Calculations on Ir5RhSi4 (C2/m) (+1.2% biaxial strain in the (001) plane) with PBEsol yield an average volume per atom of 14.2 Å^3/atom.
With rVV10, we obtain for PtSn2S3Se3 (Cm) an average volume per atom of 23.7 Å^3/atom.
With rVV10, we obtain for YLiTe2 (R3m) an average volume per atom of 36.9 Å^3/atom.
With PBEsol+D3(BJ), we obtain for AgInTe2 (I-42d) an average volume per atom of 31.8 Å^3/atom. In the lab, it shows a volume of 33.02 Å³/atom (diffraction).
With r²SCAN+SOC, we obtain for Sn2Cu2ScCa (P-3m1) an average volume per atom of 21.2 Å^3/atom.
With HISS, we obtain for Al3GaSb4 (R3m) an average volume per atom of 28.9 Å^3/atom.
With BEEF-vdW, we obtain for Ag2CuCoCa4N2 (I4/mmm) an average volume per atom of 19.4 Å^3/atom.
With PBEsol, we obtain for CdTe (P42/mnm) an average volume per atom of 36.0 Å^3/atom. Experimentally, CdTe (F-43m) has a volume of 34.01 Å³/atom (diffraction).
Calculations on Ru2MoHf3 (P4/mmm) with r2SCAN yield an average volume per atom of 17.3 Å^3/atom.
With PBEsol, we obtain for α-NaS (P-62m) an average volume per atom of 21.9 Å^3/atom. In the lab, NaS (R-3m) shows a volume of 26.23 Å³/atom (diffraction).
With vdW-DF3-opt1, we obtain for zincblende BeO an average volume per atom of 6.8 Å^3/atom. In experiments on BeO (P63mc), the volume is 6.90 Å³/atom (diffraction).
With mBEEF, we obtain for PtCs2F6 (Fm-3m) an average volume per atom of 21.4 Å^3/atom.
With HSE06, we obtain for Zr3NiO (Cmcm) (+2% biaxial strain in the (001) plane) an average volume per atom of 16.3 Å^3/atom.
With r²SCAN0, we obtain for Cu3CsS2 (C2/m) an average volume per atom of 19.9 Å^3/atom.
With MACE-MPA-0 (machine-learned potential), we obtain for CdNa2GeSe4 (I-42m) an average volume per atom of 25.3 Å^3/atom.
With r²SCAN+SOC, we obtain for GaIn2Y2N5 (R-3m) (-2.25% equibiaxial strain in (10-10)) an average volume per atom of 12.4 Å^3/atom.
With BEEF-vdW, we obtain for ilmenite-type ZnSiO3 (under an applied pressure of 10 GPa) an average volume per atom of 8.9 Å^3/atom. In the lab, ZnSiO3 (C2/c) at ambient pressure shows a volume of 11.05 Å³/atom (diffraction).
Calculations on ZnHgMgSe3 (P3m1) (-3% equibiaxial strain in (11-20)) with r2SCAN yield an average volume per atom of 25.3 Å^3/atom.
Calculations on Sn2Zn2PAs3 (C2) with r2SCAN yield an average volume per atom of 24.6 Å^3/atom.
Calculations on PdNaCsO2 (C2/m) with HSE06 yield an average volume per atom of 19.7 Å^3/atom.
Calculations on WVS3Se (P3m1) with r²SCAN+D3(BJ) yield an average volume per atom of 18.3 Å^3/atom.
With r²SCAN+SOC, we obtain for PdRhAs (P4/nmm) an average volume per atom of 15.5 Å^3/atom.
With r2SCAN, we obtain for Ge5Si2C (P3m1) (+0.75% uniaxial strain along [11-20]) an average volume per atom of 19.4 Å^3/atom.
With TM, we obtain for AlPdNiMg (I4/mmm) an average volume per atom of 13.8 Å^3/atom.